DFT results

We ran DFT (PBE) on Al3Ti2 [R-3m] and found that its mass per unit volume is 3.465 g/cm^3, its mean nearest-neighbour (NN) spacing is 2.812 Å, its a is 2.944 Å, its c lattice constant is 33.84 Å and its mean distance d_avg of the 12 nearest atoms from the Ti site is 2.885 Å.

When GaB2N2As [Cm] (+2.4% biaxial strain in the (001) plane, other dimensions held) is calculated with DFT-LDA, the strain energy per atom is 15.95 meV per atom and the average in-plane stress (σxx + σyy)/2 (tensile > 0) is 10.50 GPa.

When SnGe [F-43m] is calculated with DFT-LDA, the E_form is 0.03 eV per atom.

When SeTeTi [P3m1] (on the lattice of PdTeSe) is calculated with rev-vdW-DF2, the average band velocity magnitude at EF is 2.184 10⁵ m/s.

When GeSi [I4̄m2] (-2.4% biaxial strain in the (001) plane) is calculated with RPBE (remark: without LO-TO splitting), the highest phonon wavenumber at q = 0 (without LO–TO splitting) is 472 cm-1. Measurements on Si0.5Ge0.5 (diamond-type random alloy, Fd-3m) find a highest zone-centre phonon of 490 cm⁻¹ (film, 300 K, Raman scattering).

When ZrSb2 [Fddd] (-2.25% biaxial strain in the (100) plane, other dimensions held) is calculated with DFT (PBE), the mean nearest-neighbour (NN) spacing is 3.039 Å, the smallest first-neighbour distance of antimony is 3.039 Å and the longest Sb–X distance (X = first-shell neighbor) is 3.213 Å.

When AlBSb₂ [R3m] is calculated with DFT-LDA, the C44 is 39.83 GPa, the Poisson's ratio (Voigt–Reuss–Hill average) is 0.237, the HV (empirical estimate) is 6.783 GPa, the vL (polycrystal) is 5.042 km s⁻¹, the polycrystalline transverse sound velocity is 2.959 km s⁻¹ and the Debye temperature from elastic constants is 344.6 K.

We ran LAK on CGe₄Si₃Sn₂ [R3m] and found that its electronic density of states near the Fermi level (within about 0.2 eV) is 0.059 states/eV per atom.

When AuCe₄Cu₂Zn [Pmmm] (on the lattice of Ce4AuCdCu2) is calculated with DFT (PBE), the magnetic moment is 0.25 μB per atom.

When Ga₃O₆Sc [Cm] (+0.8% biaxial strain in the (001) plane) is calculated with PET-OMat-S (machine-learned potential), the V/N is 11.2 Å^3/atom.

When Fe₃Mn₂ [Fmmm] (-3.6% biaxial strain in the (001) plane) is calculated with MACE-MPA-0 (machine-learned potential), the V/N is 10.5 Å^3/atom.

When AsNb₃P₂ [Fdd2] is calculated with DFT (PBEsol), the lowest zone-centre optic mode frequency (negative when imaginary) is 129.4 cm-1.

When AlN₃Sc₂ [P3̄m1] (+1.6% uniaxial strain along [0001], other dimensions held) is calculated with CHGNet 0.3.0+D3(BJ) (machine-learned potential), the strain energy per atom is 2.956 meV per atom and the longitudinal stress in uniaxial tension (+) or compression (−) is 5.740 GPa.

When HfO₈Sn₃ [Pmmm] (+4.5% biaxial strain in the (010) plane, other dimensions held) is calculated with DFT (PBEsol) (remark: doubtful), the static εr is 21.4.

We ran rev-vdW-DF2 on BN [P-6m2] (-1% biaxial strain in the (0001) plane) (remark: without LO-TO splitting) and found that its highest phonon wavenumber at q = 0 (without LO–TO splitting) is 1406 cm-1. In the lab, unstrained BN (hexagonal, P63/mmc) shows a highest zone-centre phonon of 1370 cm⁻¹ (Lorentz oscillator parameters from literature infrared data).

We ran MACE-MPA-0+D3(BJ) (machine-learned potential) on AlGa₃In₂N₆ [Cm] (+2.4% biaxial strain in the (100) plane) and found that its strain energy per atom is 11.59 meV per atom and its average in-plane stress (σxx + σyy)/2 (tensile > 0) is 5.949 GPa.

When Na3AuO2 [R-3c] is calculated with MACE-MPA-0+D3(BJ) (machine-learned potential), the compression modulus is 48 GPa.

We ran PET-OMat-S+D3(BJ) (machine-learned potential) on Ga₄SSe₃ [P3m1] and found that its E_form is -0.59 eV per atom.

When GeO₆Zr₂ [Immm] is calculated with MACE-MPA-0 (machine-learned potential), the E_form is -2.69 eV per atom.

We ran DFT (PBE) on Fe2CoCu [P2/m] (on the lattice of Fe2CoPd) and found that its electronic density of states near the Fermi level (within about 0.2 eV) is 0.949 states/eV per atom, its average band velocity magnitude at EF is 2.812 10⁵ m/s, its spin polarization around the Fermi energy is -62.21 % and its max. atomic spin moment ms is 2.689 μB.

We ran DFT (PBEsol) on Sr2ZrRuO6 [I4/m] (+3.6% uniaxial strain along [100], other dimensions held) and found that its mean nearest-neighbour (NN) spacing is 2.127 Å, its smallest first-neighbour distance of ruthenium is 1.974 Å and its longest Ru–X distance (X = first-shell neighbor) is 2.000 Å.

When BiSb₃Se₃Te₃ [R3m] (-1.6% uniaxial strain along [100]) is calculated with B3LYP, the calculated minimum direct band gap is 0.949 eV.

We ran PET-OMat-S (machine-learned potential) on Ni₂PdPt [R3̄m] and found that its VRH shear modulus G is 81.78 GPa, its Young's modulus (Voigt–Reuss–Hill average) is 215.5 GPa, its C11 is 320.3 GPa, its C12 is 146.2 GPa, its C13 is 124.6 GPa and its C33 is 341.9 GPa.

When diamond-structure Pb [Fd-3m] is calculated with DFT (PBE), the calculated energy band gap is 0.00 eV. As measured, Pb (phase not stated) has a band gap of 0 eV (a metal, no gap).